Calculated properties

Calculations on Sc4Ni3In (space group R-3m, rhombohedral) with HSE06 yield a lowest zone-center optical phonon frequency (negative if imaginary) of -41.68 cm-1.
With r2SCAN+D3(BJ), we obtain for nitronium nitrate (N2O5) (space group P63/mmc) (at 0.5 GPa) a theoretical E_gap of 1.50 eV.
With PBEsol, we obtain for InGaO3 (space group P61, hexagonal) (-2% strain applied along the [0001] axis) (remark: doubtful) a directionally averaged hole effective mass (harmonic mean) of 6.468 m₀.
Calculations on alpha-carbon tetrafluoride with HSE06+D3 yield a theoretical E_gap of 11.85 eV.
Experimentally, unstrained La2IrIn8 (P4/mmm) has a volume of 24.79 Å³/atom (293 K, diffraction). Calculations on La2IrIn8 (space group P4/mmm, tetragonal) (-1% strain applied along the [110] axis) with PBEsol yield an average volume per atom of 24.4 Å³ per atom.
With r2SCAN, we obtain for Pd9CuSn2 (space group P4/mmm, tetragonal) a power reflection coefficient at 589 nm of 66.77 %, a refractive index at a wavelength of 589 nm of 2.338, an optical constant k at λ = 589 nm of 4.124 and an optical constant k at λ = 193 nm of 1.595.
Experiment gives unstrained SiO2 (α-quartz, P3121) a band gap of 8.9 eV. Calculations on silica (space group P6222, hexagonal) (+2.4% strain applied along the [0001] axis) with PBEsol yield a theoretical E_gap of 5.47 eV.
Calculations on Pt6Al8Si (space group R-3, rhombohedral) with SCAN+rVV10 yield a D(E) averaged from about 0.4 eV below to about 0.4 eV above EF of 0.175 states/eV per atom.
Calculations on HfNbCSi (space group R3m) with MACE-MPA-0 (machine-learned potential) yield an E_f of -0.62 eV/atom.
With WC, we obtain for Ni2Pt (space group P-3m1, trigonal) (keeping the Ir2Pt lattice) a magnetic moment of 0.57 μ_B/atom.
Calculations on ZnSnBi2 (space group Pmmn, orthorhombic) (-1% strain applied along the [001] axis) with r2SCAN yield a D(E) averaged from about 0.2 eV below to about 0.2 eV above EF of 0.446 states/eV per atom, an E_strained − E_unstrained of 0.408 meV/atom and an applied uniaxial stress (σ > 0 for tension) of -0.463 GPa.
Calculations on vanadium disulfide (space group P42/mnm, tetragonal) with PBEsol yield an average volume per atom of 16.8 Å³ per atom.
With PBEsol, we obtain for Ba2Pt6Si (space group C2/m, monoclinic) (remark: without LO-TO splitting) a highest-frequency Γ mode without LO–TO splitting of 330 cm-1.
Calculations on C2P2O6Te2 (space group C2/c, monoclinic) (pressurized to 6 GPa) with r2SCAN+D3(BJ) yield a conduction-band effective mass of 0.64 m₀.
Calculations on MgAt2 (space group I-42d, tetragonal) with HISS yield a B0 of 5 GPa.
With r2SCAN, we obtain for MoAl3 (space group P63/mmc, hexagonal) an E_f of -0.17 eV/atom.
Calculations on Pd8CuAg (space group P4/m, tetragonal) with r2SCAN yield a theoretical E_gap of 0.00 eV.
Calculations on Au2Cu2O3 (space group I41/amd, tetragonal) with r2SCAN (remark: doubtful) yield a magnetic moment of 0.28 μ_B/atom.
With PBEsol, we obtain for Pt4NiCu5 (space group P4/mmm, tetragonal) (+1% isotropic strain within the (001) plane) a magnetic moment of 0.04 μ_B/atom.
With MACE-MPA-0 (machine-learned potential), we obtain for Y3Pd2Ga7 (space group R-3m, rhombohedral) an elastic modulus C44 of 38.53 GPa, a Poisson's ratio (Voigt–Reuss–Hill average) of 0.278, a speed of sound (longitudinal, polycrystalline) of 4.333 km s⁻¹, a transverse sound velocity vt of the polycrystalline aggregate of 2.404 km s⁻¹ and a Debye temperature derived from elastic moduli of 300.6 K.
With HSE06, we obtain for CdPdPtGe2 (space group I-4m2, tetragonal) an E_f of -0.33 eV/atom.
Calculations on PtAgCuAl (space group Pmmm, orthorhombic) (+1.6% (001) biaxial strain, out-of-plane dimension fixed) with WC yield a D(E) averaged from about 0.2 eV below to about 0.2 eV above EF of 0.374 states/eV per atom and an average vF of 7.128 10⁵ m/s.
Calculations on LaCdPTe (space group R-3m, rhombohedral) with PBEsol yield a B0 of 28 GPa.
Calculations on MgIrNiGa (space group F-43m) with PBEsol yield an E_f of -0.38 eV/atom.
Calculations on MnAg10 (space group C2/m) with PET-OMat-S (machine-learned potential) yield a B0 of 85 GPa.
With r2SCAN+D3(BJ), we obtain for Ca2PbCl6 (space group P-31m) (-1.5% biaxial strain in the (0001) plane) an E_strained − E_unstrained of 2.401 meV/atom and an average in-plane stress (tensile positive) of -0.794 GPa.
With HSE06, we obtain for PbAs (space group P63/mmc) (remark: doubtful: it includes the strain energy of another functional's geometry) an E − E(C2/m) of 90.42 meV/atom.
With r2SCAN, we obtain for Ru2NiSi2 (space group I4mm) an average volume per atom of 12.1 Å³ per atom.
With MACE-MPA-0 (machine-learned potential), we obtain for Rb2Sb2OSe3 (space group P1, triclinic) a lowest zone-center optical phonon frequency (negative if imaginary) of 29.34 cm-1.
In experiments on CuWO4 (P-1), the volume is 11.02 Å³/atom (diffraction). With r2SCAN, we obtain for triclinic CuWO4 (space group P-1) an average volume per atom of 11.1 Å³ per atom.
With PBEsol, we obtain for TbAgS2 (space group R-3m, rhombohedral) an average volume per atom of 20.2 Å³ per atom.
With PBEsol, we obtain for Hf4PtPd (space group P4/mmm, tetragonal) (-0.75% isotropic strain within the (001) plane) an average volume per atom of 18.7 Å³ per atom.